| formula | symmetry | case | theory | remark | result | observed |
|---|---|---|---|---|---|---|
| Gd2CuO4 | I4/mmm | - | LDA | - | lattice constant a 3.819 Å; lattice constant c 11.66 Å; density 8.629 g/cm³; mean distance to the nearest neighbour 2.100 Å | a = 3.892, c = 11.878 Å (295 K, X-ray diffraction) |
| cubic lanthanum aluminate | Pm-3m | +2.25% shear strain between [001] and [110] | PBEsol | doubtful | hole mass (harmonic mean over directions) 0.904 m_e | - |
| LaBiAl2O6 | P42/mcm | - | SevenNet-l3i5+D3(BJ) (machine-learned potential) | - | highest zone-centre vibration of the computed cell 747.0 cm⁻¹; energy relative to the I-42m order 2.521 meV/atom | - |
| NiPd | P6<sub>3</sub>/mmc | - | EAM (force field) | - | volume 13.2 Å³ per atom | - |
| ordered Ge<sub>1.5</sub>Si<sub>1.5</sub>N<sub>4</sub> | P-6 | +1% uniaxial strain along [0001] | HSE06@PBE | - | theoretical band gap 4.66 eV | - |
| Na<sub>6</sub>Ti<sub>2</sub>CrF<sub>18</sub> | P321 | - | r²SCAN | - | largest spin moment on one atom 1.950 μB | - |
| Ba2SnTiO6 | P4/mmm | at 6 GPa | PBEsol | doubtful | electron effective mass 0.63 electron masses | - |
| CoAgCuAl | I-4m2 | -2% biaxial strain in the (001) plane | PBE | - | density of states within about 0.4 eV of the Fermi level 0.859 states/eV per atom; largest spin moment on one atom 0.954 μB | - |
| Ga<sub>3</sub>AlIn<sub>2</sub>N<sub>6</sub> | P31m | +3% uniaxial strain along [1-100] | PET-OMat-S+D3(BJ) (machine-learned potential) | - | volume 12.8 Å³ per atom | - |
| NbGeO<sub>4</sub> | P2/c | - | MACE-MPA-0 (machine-learned potential) | - | volume 11.0 Å³ per atom | - |
| RuIrSi4 | R-3m | - | PBE | doubtful: it includes the strain energy of another functional's geometry | formation energy -0.37 eV per atom | - |
| ordered Ba<sub>0.5</sub>Sr<sub>0.5</sub>Ga<sub>4</sub> | C2/m | -2% uniaxial strain along [100] | PET-MAD-S 1.6 (machine-learned potential) | - | volume 21.4 Å³ per atom | - |
| Ta<sub>3</sub>V<sub>8</sub>W | R3m | -1.2% biaxial strain in the (0001) plane | PBE | - | strain normal to the (0001) plane 1.348 % | - |
| Ti<sub>2</sub>Al<sub>3</sub> | R-3m | - | EAM (force field) | - | volume 17.4 Å³ per atom | - |
| TaTiN<sub>2</sub> | P4/mmm | +1.6% biaxial strain in the (001) plane | revPBE | - | density of states within about 0.2 eV of the Fermi level 0.463 states/eV per atom; mean Fermi velocity 8.071 10⁵ m/s; mean in-plane stress, positive in tension 10.48 GPa | - |
| WMoS2Se2 | P-3m1 | -1% uniaxial strain along [1-100] | PBE+D3(BJ) | - | hole mass (harmonic mean over directions) 1.085 m_e; energy relative to the unstrained cell 1.277 meV/atom; uniaxial stress, positive in tension -2.119 GPa | - |